We ran PET-OMat-S (machine-learned potential) on intermetallic FeCoPtNi (space group Pmmm) (biaxially strained by -2% in the (001) plane) and found that its cell volume per atom is 12.1 Å3/atom. We ran SevenNet-0 (machine-learned potential) on zirconium germanate (space group I4̄m2) (biaxially strained by -1.5% in the (110) plane) and found that its energy relative to the unstrained structure is 3.670 meV atom⁻¹ and its direction-averaged in-plane stress σip (positive for tension) is -3.024 GPa. We ran GGA-PBE on strontium plumbate (space group Cmcm) and found that its calculated energy band gap is 0.73 eV. Experiment gives SrPbO3 (Pnma) a band gap of 1.76 eV (optical). We ran GGA-PBE on TiSiC₂ (space group R3m) (in the unit cell of MoSiC₂) and found that its average distance from each atom to its closest neighbor is 1.935 Å and its average distance from the Ti site to its 4 nearest neighbors is 2.036 Å. We ran GGA-PBE on InTe (space group Fm-3m) and found that its unit-cell edge length a is 6.287 Å, its theoretical density is 6.480 g/cm³, its average distance from each atom to its closest neighbor is 3.143 Å, its shortest center-to-vertex distance in the Te coordination polyhedron is 3.143 Å and its distance from tellurium to the furthest atom in its first coordination sphere is 3.143 Å. In the lab, it shows a = 6.154 Å (NaCl type, metastable, retained from high pressure, X-ray powder diffraction). In the lab, InTe (I4/mcm) shows a density of 6.29 g/cm³ (298 K). When intermetallic Rb₃Bi₂ (space group C2/c) is calculated with GGA-PBEsol, the cell volume per atom is 44.9 Å3/atom. When PbSi₃Ge₄ (space group P3m1) is calculated with DFT-LDA, the density of electronic states g(E) within roughly 0.4 eV on either side of the Fermi level is 0.162 states/eV per atom. We ran HSEsol on copper lead zirconium telluride (Cu₂PbZrTe₄) (space group Pm) and found that its calculated smallest direct gap is 0.406 eV. We ran GGA-PBEsol on anti-CdI2-type dititanium oxide (space group P3̄m1) (+1.5% biaxial strain parallel to (0001), zero out-of-plane strain) and found that its average distance from each atom to its closest neighbor is 2.125 Å, its shortest center-to-vertex distance in the Ti coordination polyhedron is 2.125 Å and its distance from titanium to the furthest atom in its first coordination sphere is 2.125 Å. When magnesium metagermanate (space group R32) (in the unit cell of MgSnO₃) is calculated with r²SCAN, the calculated energy band gap is 2.27 eV. Experiment gives unstrained MgGeO3 (Pbca) an optical gap of 5.68 eV (polycrystal, 295 K, diffuse reflectance). When InB₃N₄ (space group Imm2) is calculated with r2SCAN+rVV10 (remark: doubtful), the hole effective mass mh* harmonically averaged over directions is 0.535 m_e. We ran GGA-PBE on barium titanium tantalum oxide (Ba₂TiTaO₆) (space group P4/mmm) and found that its cell volume per atom is 13.6 Å3/atom. We ran PET-OMAD-S (machine-learned potential) on strontium titanium zirconium oxide (Sr₂TiZrO₆) (space group P4/mmm) (under 3 GPa pressure) and found that its cell volume per atom is 12.7 Å3/atom. We ran PET-MAD-S 1.6 (machine-learned potential) on GeSi₂ (space group P3̄m1) ([11̄00] axis strained uniaxially by -1.2%) and found that its cell volume per atom is 20.8 Å3/atom. When calcium titanium zirconium oxide (CaTi₂ZrO₆) (space group Fm3̄m) is calculated with SevenNet-l3i5 (machine-learned potential), the formation enthalpy is -2.69 eV per atom. We ran revPBE on indium gold antimonide (InAuSb₂) (space group P3m1) (remark: without LO-TO splitting) and found that its ω_max(Γ) is 154 cm⁻¹. When GeSi₂C₂Sn (space group P3m1) is calculated with PET-OMat-S (machine-learned potential), the cell volume per atom is 15.8 Å3/atom. When strontium calcium hafnium oxide (SrCaHf₂O₆) (space group P4mm) is calculated with r²SCAN (remark: doubtful), the hole effective mass mh* harmonically averaged over directions is 1.771 m_e. We ran rSCAN on titanium tungsten niobium silicide (TiW₂NbSi₄) (space group Pmm2) ([010] axis strained uniaxially by +2%) and found that its calculated energy band gap is 0.00 eV. When Au4InSb (space group C2) is calculated with GGA-PBE, the density of electronic states g(E) within roughly 0.2 eV on either side of the Fermi level is 0.408 states/eV per atom. We ran PBE+D3(BJ) on CuS (space group P42/mmc) (at 5 GPa) and found that its density of electronic states g(E) within roughly 0.2 eV on either side of the Fermi level is 0.381 states/eV per atom and its mean Fermi velocity ⟨vF⟩ is 6.335 10⁵ m/s. We ran GGA-PBE on CSiO₄ (space group C222₁) and found that its formation enthalpy is -1.75 eV per atom. We ran PET-OMAD-S (machine-learned potential) on tungsten digermanide (space group I4/mmm) (remark: without LO-TO splitting) and found that its ω_max(Γ) is 259 cm⁻¹. When hafnium molybdenum oxide (HfMoO₅) (space group C2/m) (Cm configuration, 86% heteroatomic pairs) is calculated with r²SCAN (remark: doubtful), the electron effective mass is 1.03 m_e.